According to rSCAN, GeSi (space group Ama2, orthorhombic) (+1.5% shear strain between [001] and [010]) has an energy relative to the unstrained cell of 1.132 meV/atom and a shear stress of 1.133 GPa.
According to DFT (PBE), TiNbN2 (space group I41/amd) has a density of states within about 0.2 eV of the Fermi level of 0.438 states/eV per atom.
According to AM05, fcc Ru has a volume of 13.3 Å³/atom. Experimentally, Ru (P63/mmc) has a volume of 13.55 Å³/atom (diffraction).
At the DFT (PBEsol) level, OPTe$_{2}$Y$_{2}$ (space group P$\bar{3}$m1, trigonal) shows a density of states within about 0.2 eV of the Fermi level of 0.577 states/eV per atom.
At the DFT-LDA level, Ni$_{4}$Pd$_{3}$Si (space group Pm, monoclinic) (spins alternating (010) planes) shows a net moment of 0.00 μB/atom.
At the optB88-vdW level, MoReTe$_{8}$W$_{2}$ (space group Pm, monoclinic) (remark: doubtful: it includes the strain energy of another functional's geometry) shows an energy of formation of -0.06 eV/atom.
At the CHGNet 0.3.0 (machine-learned potential) level, HfNiPd (space group Pnma, orthorhombic) (at 10 GPa) (remark: doubtful: it relaxed to a cell whose proportions differ from the given one's by over 8%) shows a volume of 14.9 Å³/atom.
According to PET-OMat-S (machine-learned potential), Hf3Nb2Mo3N8 (space group Pm) has a shear modulus (Hill average) of 146.4 GPa, a Young's modulus (Hill average) of 371.2 GPa, a Poisson's ratio (Hill average) of 0.268, a longitudinal speed of sound in a polycrystal of 6.646 km/s, a transverse speed of sound in a polycrystal of 3.741 km/s and an elastic Debye temperature of 555.1 K.
According to SCAN, MgAu3 (space group Pm-3m) has an energy of formation of -0.48 eV/atom.
At the SevenNet-l3i5+D3(BJ) (machine-learned potential) level, HgMg$_{4}$O$_{5}$ (space group Immm, orthorhombic) shows a bulk modulus of 156 GPa.
According to PBE+D3(BJ), 1T-PtSe2 (space group P-3m1) has a bulk modulus of 70 GPa.
At the PET-OMat-S+D3(BJ) (machine-learned potential) level, GeS$_{4}$Sn (space group P2/m, monoclinic) shows a volume of 21.4 Å³/atom.